Computed values

crystal & space group & system & method & average volume per atom [Å^3/atom] & expt. \\
\hline
Zr2Cr3Si5 & Ima2 & - & r²SCAN & 16 & - \\
CaTiVCoCu & Cmcm, no. 63 & - & r²SCAN & 20 & - \\
Cu₃MnGa₂Rh₂O₉ & P6̄m2, no. 187 & - & r²SCAN+U & 11 & - \\
Cu₂Hg₂SiSe₅ & P4̄, no. 81 & NSP calculation & r²SCAN+rVV10 & 23 & - \\
Hg1201 & P4/mmm, no. 123 & - & r²SCAN & 18 & - \\
Ni₃Fe₆TeO₁₅ & R3c, no. 161 & - & r²SCAN+U & 10 & - \\
ZrFeP & P6̄2m, no. 189 & - & r²SCAN & 14 & - \\
Ti₄MoC₂N₃ & P6₃/mmc, no. 194 & - & r²SCAN & 10 & - \\
Ca3TiRh4Sn12 & P42/mcm & - & r²SCAN & 23 & - \\
NiMo₂O₇ & C2, no. 5 & - & r²SCAN+U+rVV10 & 13 & - \\
Bi4O7 & Cmcm & - & r²SCAN & 15 & Bi4O7 (P-1): volume = 15.47 Å³/atom (diffraction) \\
VMo₂C₂ & R3̄m, no. 166 & - & GGA-PBEsol & 11 & - \\